Computed values

formula; space group; system; theory; volume per atom [Å³/atom]; experiment
CaIn3Pd4; Im-3m; -; DFT (LDA); 17; -
CaTiF6; Fm-3m, #225; uniaxial [110] strain of +1%; DFT-PBEsol; 17; unstrained CaTiF6 (R-3m): volume = 16.99 Å³/atom (diffraction)
CaHN; Ama2, #40; -; PET-OMat-S (machine-learned potential); 11; -
TiNbMoPt; F-43m, #216; -; AM05; 16; -